Calculated properties

Formula & Space group & Case & Method & Remark & Result & observed \\
\hline
CsCl-type CsBr & Pm-3m & - & AM05 & - & bulk modulus 12 GPa & bulk modulus 15.6 GPa (adiabatic) \\
epsilon-FeSi & P2$_1$3 & - & revPBE+D3 & - & magnetic moment 0.0 μB per atom & FeSi (phase not stated): saturation moment per atom 0.1 μB (5 K, disordered alloy, per Fe atom, magnetisation measurements) \\
C15 ZrCo2 & Fd-3m & - & RPBE & - & volume 14 Å³ per atom & volume 13.89 Å³/atom (diffraction) \\
Ag6Mo10O33 & P-1 & on the r2SCAN+rVV10 structure & r²SCAN & of the electrons alone, at long wavelengths & refractive index 2.28; birefringence 0.170 & - \\
YCd$_4$O(BO$_3$)$_3$ & Cm & geometry optimized with r2SCAN & LC-ωPBE & - & calculated least direct gap 9.49 eV & - \\
orthorhombic CrAs & - & - & HSE06+D3 & - & bulk modulus 114 GPa & - \\
cubic Mg$_2$Sn & - & - & optB88-vdW & - & lattice constant a 6.783 Å & a = 6.78 Å (CaF2 type) \\
khatyrkite (CuAl$_2$) & - & - & r2SCAN+rVV10 & - & volume 14 Å³ per atom & volume 14.96 Å³/atom (diffraction) \\
NaCeP$_2$Se$_6$ & P2$_1$/c & - & PBEsol & - & formation energy -0.7 eV per atom & - \\
Ba$_3$P$_3$O$_{10}$Cl & Pca2$_1$ & geometry optimized with r2SCAN & DD-RSH-CAM with spin-orbit coupling & - & calculated least direct gap 9.39 eV & - \\
LaCuOTe & P4/nmm & - & PBEsol & - & formation energy -1.9 eV per atom & - \\
orthorhombic YFeO$_3$ & Pnma & - & revPBE & - & lattice constant a 5.678 Å; lattice constant b 7.721 Å; lattice constant c 5.324 Å & a = 5.588, b = 7.595, c = 5.274 Å (diffraction, on the paper's own axes) \\
KAg$_2$PS$_4$ & I$\bar{4}$2m & - & revTPSS & - & lattice constant a 6.650 Å; lattice constant c 8.166 Å & a = 6.598, c = 8.155 Å (single crystal, 293 K, single-crystal X-ray diffraction) \\
IrO2 & P42/mnm & - & rev-vdW-DF2 & - & spin moment of Ir 0.00 μB & - \\
K$_2$Au$_2$SnS$_4$ & P$\bar{1}$ & - & PBE0 & it relaxed far from the starting structure & lattice constant a 7.910 Å; lattice constant b 10.053 Å; lattice constant c 10.693 Å; cell angle α 57.75 degrees; cell angle β 67.16 degrees; cell angle γ 54.16 degrees & - \\
cubic Laves phase LuAl2 & Fd-3m & - & revPBE+D3 & - & lattice constant a 7.618 Å & a = 7.742 Å (powder XRD) \\
α-SnS & - & - & r²SCAN & - & volume 26 Å³ per atom & volume 24.31 Å³/atom (diffraction) \\
LaNiC$_2$ & Amm2 & - & rev-vdW-DF2 & - & volume 14 Å³ per atom & - \\
Rb4Ge(P2Se6)2 & Pca21 & - & B3LYP & it relaxed far from the starting structure & calculated band gap 2.8 eV & Rb4Ge(P2Se6)2 (orthorhombic): band gap 2.0 eV \\
Li2B4O7 & I41cd & - & revPBE+D3 & - & static dielectric constant 10 & static permittivity 8.2 (single crystal, SAW substrate) \\
zircon-type TbPO$_4$ & - & - & LAK & - & lattice constant a 6.948 Å; lattice constant c 6.082 Å & a = 6.941, c = 6.07 Å (zircon) \\
vacancy-ordered double perovskite Cs$_2$SnBr$_6$ & Fm$\bar{3}$m & - & RPBE & - & lattice constant a 11.847 Å & a = 10.79 Å (J1_1 (K2PtCl6 type), diffraction) \\
RbCu$_2$VS$_4$ & Ama2 & geometry optimized with r2SCAN & HISS & - & calculated least direct gap 2.55 eV & band gap 1.45 eV (optical measurement) \\
Ba$_3$Er$_2$P$_4$S$_{16}$ & Pbcn & geometry optimized with r2SCAN & CAM-B3LYP & 4f levels left out & calculated band gap 6.3 eV & - \\
cubic Laves phase SmRh$_2$ & - & - & optB86b-vdW & 4f moments left out & magnetic moment 0.0 μB per atom & saturation moment per atom 0.11 μB (polycrystal, 2 K, vibrating sample magnetometry at 5 T) \\
LiH & Fm$\bar{3}$m & - & PBE0 & - & isotropic shear modulus 45.0 GPa; isotropic Young's modulus 96.4 GPa; isotropic Poisson's ratio 0.0706; elastic constant C11 87.0 GPa; elastic constant C12 12.6 GPa; elastic constant C13 12.6 GPa & shear modulus 36.5 GPa (polycrystal, 298 K, 7Li isotope, Voigt average of single-crystal constants, ultrasound), Young's modulus 77.6 GPa (polycrystal, 298 K, 7Li isotope, ultrasound), Poisson's ratio 0.089 (polycrystal, 298 K, 7Li isotope, Voigt average of single-crystal constants, ultrasound), C11 67.5 GPa (NaCl type, single crystal, 298 K, 7Li isotope, ultrasonic), C12 14.76 GPa (single crystal, 298 K, natural Li isotopes, adiabatic) \\
spinel CdCr$_2$S$_4$ & Fd$\bar{3}$m & - & r2SCANh & - & magnetic moment 0.9 μB per atom & saturation moment per atom 0.843 μB (spinel) \\
Ba$_4$Ge$_3$S$_9$Cl$_2$ & P6$_3$ & at the r2SCAN+rVV10 geometry & CAM-B3LYP & - & calculated band gap 6.6 eV & band gap 2.91 eV (hexagonal) \\
Mg$_2$Si & Fm$\bar{3}$m & geometry optimized with r2SCAN & r2SCAN0 & - & calculated least direct gap 3.45 eV & smallest direct gap 2.17 eV (roughly, at 77 K, by reflectivity) \\
ZrCl$_3$ & P6$_3$/mcm & - & B3LYP & it relaxed far from the starting structure; in its own antiferromagnetic order & magnetic moment 0.0 μB per atom & - \\
NaInTe2 & I4/mcm & - & r²SCAN & - & lattice constant a 8.374 Å; lattice constant c 7.247 Å & a = 8.33, c = 7.27 Å \\
Ga$_2$SnGeS$_6$ & Fdd2 & - & PBE & - & lattice constant a 7.318 Å; lattice constant b 45.897 Å; lattice constant c 12.091 Å & a = 7.229, b = 45.366, c = 11.607 Å (298 K, diffraction, on the paper's own axes) \\